{"formula": "PbSe", "case": "(110) surface slab, ~9 Å thick, outermost Pb replaced by Mg", "xc": "HSE06@PBE", "electron affinity (EA) [eV]": 3.42}
{"formula": "NaTaO3", "sg": "Cmcm", "measured": "NaTaO3 (Pnma): volume = 12.54 Å³/atom (diffraction)", "xc": "DFT (PBE)", "volume [Å3/atom]": 17.2}
{"formula": "Mg3Ag", "sg": "Immm, #71", "xc": "MACE-MPA-0 (machine-learned potential)", "E_form [eV atom⁻¹]": -0.11}
{"formula": "otavite (CdCO3)", "xc": "DFT (PBEsol)", "conduction-band effective mass [m0]": 0.58}
{"formula": "Pt3PdGe2Si2", "sg": "Pm, #6", "xc": "PET-MAD-S 1.6 (machine-learned potential)", "K0 [GPa]": 148}
{"formula": "Pb2ZrTiO6", "sg": "P4mm", "xc": "revPBE", "calculated largest energy gap near the Fermi level [eV]": 2.441, "calculated HOMO-LUMO energy gap ΔEHL [eV]": 2.441}
{"formula": "K2PdCl4", "sg": "P4/mmm, #123", "case": "neutral vacancy on the palladium sublattice, biaxially strained by +0.75% in the (001) plane, supercell of 28 atoms, pure-element chemical potentials", "xc": "DFT (r2SCAN)", "remark": "doubtful: it includes the strain energy of another functional's geometry", "formation enthalpy [eV]": 3.97}
{"formula": "Hf4TiN5", "sg": "I4/mmm, #139", "case": "(110)-oriented surface, film thickness 8.9 Å", "xc": "DFT (r2SCAN)", "remark": "doubtful: it includes the strain energy of another functional's geometry", "surface energy [J/m2]": 1.63}
{"formula": "Al5P3As2", "sg": "I-4m2", "xc": "DFT (r2SCAN)", "lattice constant a [Å]": 3.930, "c-axis length [Å]": 27.78}
{"formula": "ScInN2", "sg": "R-3m, #166", "xc": "DFT (PBEsol)", "conduction-band effective mass [m0]": 0.40}
{"formula": "TaNb3O8", "sg": "Cmmm, #65", "case": "(010)-oriented surface, film thickness 10.4 Å", "xc": "DFT (r2SCAN)", "surface energy [J/m2]": 1.10}
{"formula": "YTaBr5Cl3", "sg": "P1, #1", "xc": "PET-OMat-S+D3(BJ) (machine-learned potential)", "VRH shear modulus G [GPa]": 4.73, "VRH-averaged elastic modulus E [GPa]": 12.39, "highest Γ-point phonon frequency of the simulation cell [cm-1]": 393.2, "ΔH_mix relative to YTaCl8 (P2) and YTaBr8 (P2) [meV atom⁻¹]": 3.845, "Poisson's ratio from the Hill-averaged bulk and shear moduli": 0.311}
{"formula": "Ag2CuSn", "sg": "Pmmn", "xc": "PET-MAD-S 1.6 (machine-learned potential)", "K0 [GPa]": 90}
{"formula": "ScAgO2", "sg": "P63/mmc, #194", "case": "neutral silver antisite on the scandium site, 32-atom supercell", "xc": "AM05", "remark": "doubtful: the moment doesn't fit the electron count, so bands are partly filled on this k-mesh", "net magnetic moment of the simulation cell (spin only) [Bohr magnetons]": 1.626, "highest spin moment of any atom [Bohr magnetons]": 0.492}
{"formula": "zincblende CdS", "sg": "F-43m, #216", "measured": "CdS (P63mc): Young's modulus = 42 GPa; CdS (hexagonal, P63mc): shear modulus = 15 GPa (293 K, polycrystal average from single-crystal data), Poisson's ratio = 0.38 (293 K, polycrystal average from single-crystal data)", "xc": "PET-OMat-S (machine-learned potential)", "VRH shear modulus G [GPa]": 18.60, "VRH-averaged elastic modulus E [GPa]": 50.03, "elastic stiffness constant C11 [GPa]": 68.02, "elastic stiffness constant C12 [GPa]": 46.44, "elastic stiffness constant C44 [GPa]": 26.79, "Poisson's ratio from the Hill-averaged bulk and shear moduli": 0.344}
{"formula": "Ti2CN", "sg": "Pmmn, #59", "case": "substitutional lead on the titanium site (next to 2 C and 4 N), x_Pb = 12.5%", "xc": "DFT (PBEsol)", "D(E) averaged from about 0.4 eV below to about 0.4 eV above EF [states/eV per atom]": 0.355}